First-principles data

Au2In3 (space group P63/mmc) / DFT-PBEsol / cell volume per atom 23 Å3/atom
intermetallic Ti3FeCoIr (space group I4/mmm) / PET-OMat-S (machine-learned potential) / cell volume per atom 14 Å3/atom
vacancy-ordered double perovskite rubidium hexachlorostannate / r2SCAN+D3(BJ)-ATM / cell volume per atom 28 Å3/atom; vs experimental value: volume 28.94 Å³/atom (diffraction)
intermetallic Y5Pd4In (space group P4/mmm) / MACE-MPA-0 (machine-learned potential) / cell volume per atom 23 Å3/atom
TiHfZrTaSe8 (space group P2/m) / HSE06+D3(BJ) / cell volume per atom 22 Å3/atom
GaFe3N4 (gallium iron nitride) (space group P-43m) / DFT-PBEsol / cell volume per atom 10 Å3/atom
intermetallic Cs2Rb2HgBi2 (space group R-3m) / DFT (r2SCAN) / cell volume per atom 55 Å3/atom
Pb2Ge8Se3STe6 (space group Cm) / PET-OMAD-S (machine-learned potential) / cell volume per atom 26 Å3/atom
Li8Be4SnGe3 (lithium beryllium tin germanide) (space group P-43m) / TM / cell volume per atom 12 Å3/atom
ZrTiSnS6 (zirconium titanium tin sulfide) (space group P1) / rev-vdW-DF2 / cell volume per atom 22 Å3/atom
intermetallic CoCu (space group P4/nmm) / MACE-MPA-0 (machine-learned potential) / cell volume per atom 12 Å3/atom
Ca4Cu3AgCo2O4S4 (space group C222) / DFT-PBEsol / cell volume per atom 14 Å3/atom
intermetallic Mn2AgAl3 (space group P4/mmm) / PET-OMat-S (machine-learned potential) / cell volume per atom 14 Å3/atom
K2Mg2AsBi (space group P4mm) / DFT-PBEsol / cell volume per atom 30 Å3/atom
AgBF5 (space group P4/n) / SevenNet-l3i5 (machine-learned potential) / cell volume per atom 14 Å3/atom; vs experimental value: volume 12.86 Å³/atom (diffraction)
Hf2TaSe6 (hafnium tantalum selenide) (space group R-3) / rVV10 / cell volume per atom 25 Å3/atom
intermetallic MgSc5Cu3Ni3 (space group Imm2) / DFT-PBEsol / cell volume per atom 16 Å3/atom
Nb3VN4 (niobium vanadium nitride) (space group P3m1) / PET-OMAD-S (machine-learned potential) / cell volume per atom 12 Å3/atom
MoWGe2Si2 (space group Amm2) / DFT-PBEsol / cell volume per atom 14 Å3/atom
intermetallic Sc3Cu2Al (space group P4/mmm) / DFT (r2SCAN) / cell volume per atom 18 Å3/atom
intermetallic TaNbWRu (space group F-43m) / DFT (r2SCAN) / cell volume per atom 16 Å3/atom
AgBSe2 (space group I-42d) / r2SCAN+D3(BJ)-ATM / cell volume per atom 19 Å3/atom
La2Ni4P3 (lanthanum nickel phosphide) (space group I-4m2) / DFT (r2SCAN) / cell volume per atom 16 Å3/atom
Cs2K2OsO4 (cesium potassium osmium oxide) (space group C2/m) / DFT-PBEsol / cell volume per atom 22 Å3/atom